DFT results

KTlSe in No. 160 by at 0 K, r²SCAN+rVV10 -> largest clamped Pockels coefficient r 11.75 pm/V, largest clamped n³r 163.6 pm/V, clamped n³r over the permittivity along the field in the best direction 16.50 pm/V
Hg2GaSCl2 in No. 12 by HSEsol -> calculated band gap 2.48 eV
RuAs4 in P-1 by r²SCAN+rVV10 -> net magnetic moment 0.00 μB per atom
erbium nickelate perovskite in No. 14 by r²SCAN+U -> volume 10.4 Å³ per atom [experiment: volume 10.52 Å³/atom (diffraction)]
SbTe2 in No. 164 by r²SCAN+D4, from the Fermi surface -> mean plasma frequency 4.54 eV
LiAl6Si in No. 166 by r²SCAN+rVV10 -> volume 21.6 Å³ per atom
indium sulfide (In2S3) in No. 160, temperature: 300, bands: hse06, carriers: electrons, doping: 19 by perturbation theory (r²SCAN) -> electronic permittivity, as AMSET was given it 5.9
Ba6SrCa2Al6O18 in R-3m, temperature: 600, mass of: Ca, mass: 173.0 by Boltzmann equation in r²SCAN, with Ca's mass set to 173 -> mean lattice thermal conductivity at 600 K by the Boltzmann equation in r2SCAN, with one element's mass changed 1.08 W/(m K), lattice thermal conductivity in its best direction at 600 K by the Boltzmann equation in r2SCAN, with one element's mass changed 1.14 W/(m K), lattice thermal conductivity in its worst direction at 600 K by the Boltzmann equation in r2SCAN, with one element's mass changed 0.95 W/(m K), ratio of the best direction's lattice thermal conductivity to the worst's at 600 K by the Boltzmann equation in r2SCAN, with one element's mass changed 1.20, mean lattice thermal conductivity with one isotope of each element at 600 K by the Boltzmann equation in r2SCAN, with one element's mass changed 1.08 W/(m K), mean width of the phonons, as a share of their frequency, at 600 K by the Boltzmann equation in r2SCAN, with one element's mass changed 7.60 %
perovskite strontium stannate in No. 62 by HSE06 -> net magnetic moment 0.00 μB per atom
Ti2CS in No. 194 by r2SCAN -> net magnetic moment 0.00 μB per atom
manganese ditelluride (MnTe2) in No. 164 by r2SCAN -> shear modulus 12 GPa, Young's modulus 31 GPa
Pd8Ge in Cmmm by r²SCAN, intrinsic part, bands filled at 300 K -> spin Hall conductivity in r2SCAN 562 ħ/e S/cm, spin Hall conductivity in r2SCAN with the spin along its own flow 335 ħ/e S/cm